Task: estimate the r2SCAN result for cubic Laves phase Al<sub>2</sub>Ce.
Answer: average volume per atom 21.3 Å^3/atom
Experiment gives it a volume of 21.74 Å³/atom (diffraction).

Task: estimate the LAK result for orthorhombic Ba<sub>2</sub>BiFeS<sub>5</sub> [Pnma, orthorhombic].
Answer: average volume per atom 28.4 Å^3/atom
As measured, it has a volume of 26.52 Å³/atom (293 K, diffraction).

Task: estimate the HSEsol result for huntite-type B<sub>4</sub>Fe<sub>3</sub>GdO<sub>12</sub>.
Answer: average volume per atom 9.8 Å^3/atom
When B4Fe3GdO12 (R32) is measured, the volume is 9.87 Å³/atom (297 K, diffraction).

Q: What does optB86b-vdW give for antifluorite K2O [Fm-3m]?
A: The average volume per atom is 21.5 Å^3/atom.
When it is measured, the volume is 22.22 Å³/atom (diffraction).

Task: estimate the B3LYP result for orthorhombic Nb<sub>2</sub>O<sub>7</sub>Sr<sub>2</sub> [Cmc2<sub>1</sub>, orthorhombic].
Answer: average volume per atom 14.3 Å^3/atom
Experimentally, it has a volume of 13.58 Å³/atom (diffraction).

Q: What does r2SCAN+rVV10 give for ZrPd [Cmcm]?
A: The average volume per atom is 18.8 Å^3/atom.

Q: What does rev-vdW-DF2 give for cubic FeS<sub>2</sub>?
A: The average volume per atom is 13.0 Å^3/atom.
Experiment gives it a volume of 13.25 Å³/atom (295 K, diffraction).

Q: What does MACE-MPA-0 (a learned potential that was trained on PBE), at its own relaxed structure and not DFT's give for full-Heusler Co<sub>2</sub>GaV?
A: The average volume per atom is 11.8 Å^3/atom.
Experiment gives it a volume of 12.08 Å³/atom (diffraction).